r2SCAN gives fluorite-type SrCl2 (Fm-3m) an atomic volume of 28.6 A^3/atom. In experiments on it, the volume is 28.30 Å³/atom (diffraction).
r2SCAN gives Sc2IrCu (Fm-3m) an atomic volume of 16.8 A^3/atom.
LDA predicts that MgSO4 (Cmcm) (under 7.5 GPa) has an atomic volume of 9.7 A^3/atom. Experiment gives MgSO4 (Cmcm) at ambient pressure a volume of 10.96 Å³/atom (4 K, diffraction).
PET-OMat-S (machine-learned potential) predicts that YMgRh2Ge2 (P-3m1) has an atomic volume of 17.7 A^3/atom.
PBEsol predicts that Ba4SbSe2Br (I4/mmm) has an atomic volume of 37.4 A^3/atom.
HSE06 gives PdIn2 (I4/mcm) (-1.6% biaxial strain in the (100) plane) an atomic volume of 20.5 A^3/atom.
MACE-MPA-0 (machine-learned potential) predicts that Cs6OS2 (P-3m1) has an atomic volume of 37.1 A^3/atom.
rigid-ion Morse (force field) gives MgAl2TiO6 (R3) an atomic volume of 9.4 A^3/atom.
r2SCAN predicts that MoCr7 (I4/mmm) (-2% (001) biaxial strain) has an atomic volume of 11.6 A^3/atom.
PBEsol predicts that chalcopyrite AgGaS2 (+1.2% uniaxial strain parallel to [110]) has an atomic volume of 21.0 A^3/atom. Experimentally, unstrained AgGaS2 (I-42d) has a volume of 21.15 Å³/atom (diffraction).
r2SCAN predicts that MgSe (P3m1) has an atomic volume of 26.3 A^3/atom.
PET-OMat-S+D3(BJ) (machine-learned potential) gives GaPSe4 (P-42c) (remark: doubtful: it relaxed to a cell whose proportions differ from the given one's by over 8%) an atomic volume of 27.0 A^3/atom.
HSE06+D3(BJ) predicts that Sn2ZrSe6 (R-3) (-3.6% (0001) biaxial strain) has an atomic volume of 23.6 A^3/atom.
OFR2 gives RbYS2 (R3m) an atomic volume of 26.6 A^3/atom. As measured, RbYS2 (R-3m) has a volume of 26.95 Å³/atom (302 K, diffraction).
r2SCAN predicts that La2Y2O4TeSe (Amm2) (+1% biaxial strain in the (001) plane) has an atomic volume of 20.3 A^3/atom.
r2SCAN predicts that HfS2 (Pnma) has an atomic volume of 17.9 A^3/atom.
PET-OMat-S (machine-learned potential) gives KNaTeBr6 (P312) (+1% uniaxial strain along [11-20]) an atomic volume of 39.0 A^3/atom.
HSE06 predicts that CaCuO2 (P4/mmm) (+3% biaxial strain in the (100) plane) has an atomic volume of 12.2 A^3/atom.
PBEsol gives ScTl2InCl6 (R3) (+1.5% uniaxial strain parallel to [1-100]) an atomic volume of 30.4 A^3/atom.
r2SCAN+rVV10 predicts that TaSnPtS6 (Cm) has an atomic volume of 21.0 A^3/atom.
rVV10 gives CaMgTl2I6 (Pm) an atomic volume of 39.4 A^3/atom.
MS2 gives K2AlH5 (P4/mmm) an atomic volume of 15.3 A^3/atom.
AM05 gives MgFeF6 (R-3) (remark: doubtful) an atomic volume of 11.6 A^3/atom.
MACE-MPA-0 (machine-learned potential) gives W2RuPt (Pmmm) an atomic volume of 15.4 A^3/atom.
HSE12s gives Ti2NbBi (P4/mmm) an atomic volume of 18.6 A^3/atom.
AM05 predicts that Ta2Ti3CN4 (P3m1) has an atomic volume of 10.2 A^3/atom.
r2SCAN gives KCN (Pmmn) an atomic volume of 22.5 A^3/atom.
PET-OMat-S (machine-learned potential) gives La2RhTe (R-3m) an atomic volume of 30.5 A^3/atom.
LAK gives LaYCuZn (P4mm) an atomic volume of 25.0 A^3/atom.
PBEsol gives GaO (Immm) an atomic volume of 13.4 A^3/atom.
PBEsol predicts that vacancy-ordered double perovskite Cs2PtCl6 (Fm-3m) (at 1 GPa) has an atomic volume of 27.4 A^3/atom. Measurements on Cs2PtCl6 (Fm-3m) at ambient pressure find a volume of 29.35 Å³/atom (diffraction).
MACE-MPA-0 (machine-learned potential) predicts that ZrIrPtNi (Pmmm) has an atomic volume of 15.4 A^3/atom.